Formula, Symmetry, Case, Functional, Remark, Result, expt.
B₂Co₃Zr, "P6/mmm, hexagonal", -, DFT-PBE, -, volume per atom 10.3 A^3/atom, volume = 10.39 Å³/atom (diffraction)
19H-SiC, P3m1, +2% biaxial strain in the (10-10) plane, Vashishta (force field), -, volume per atom 10.6 A^3/atom, unstrained SiC (P3m1): volume = 10.34 Å³/atom (diffraction)
O₆PbSnSr₂, "I4/m, tetragonal", -, DFT-PBEsol, doubtful, directional harmonic mean hole mass ⟨1/mh*⟩⁻¹ 2.388 m0, -
ordered MgZr₀.₅Ti₀.₅O₃, "I4mm, tetragonal", -, DFT-PBEsol, -, E_form -2.81 eV per atom, -
ordered W₀.₅Mo₀.₅Te₂, "P2₁/m, monoclinic", -0.8% biaxial strain in the (001) plane, PBE+D3(BJ), -, maximum distance from Mo to its first-shell neighbors 2.848 Å; lattice strain perpendicular to the (001) planes 1.107 %, -
Cu₂LiLu, "Fm-3m, cubic", -, PET-OMAD-S (machine-learned potential), -, volume per atom 16.3 A^3/atom, -
ordered Ta₀.₅Nb₀.₅P, "Imm2, orthorhombic", -, DFT-PBE, -, volume per atom 16.0 A^3/atom, -
NiPd, "R-3m, rhombohedral", +2% biaxial strain in the (0001) plane, WC, -, volume per atom 13.1 A^3/atom, -
ordered Sn₀.₅Ge₀.₂₅Si₀.₂₅, "R3m, rhombohedral", at 1.5 GPa, WC, -, calculated Eg 0.00 eV, -
ordered Mg₀.₂₅Cd₀.₇₅O, "P3m1, trigonal", -, DFT-PBEsol, doubtful: the gap is so narrow that the bands may be crossed or inverted, calculated minimum direct band gap 0.099 eV, -
As₄Co₃Dy₃, "I-43d, cubic", -, DFT-PBE, -, lattice parameter a 9.028 Å, -
In2Ga3P2As3, Cm, +0.5% biaxial strain in the (010) plane, HSE06@PBE, -, calculated Eg 1.13 eV, -
Bi₂BrDyO₄, "P4/mmm, tetragonal", -, DFT-PBE, -, maximum site-projected spin moment 4.823 μ_B, -
ZrSb2, Fddd, -, DFT (LDA), doubtful: it includes the strain energy of another functional's geometry, E_form -0.48 eV per atom, -
pyrite-type SiO2, Pa-3, -, WC, -, volume per atom 7.4 A^3/atom, SiO2 (P3221): volume = 12.54 Å³/atom (diffraction)
BrCsGeI₂, "P4/mmm, tetragonal", -, PET-MAD-S 1.6 (machine-learned potential), -, volume per atom 39.2 A^3/atom, -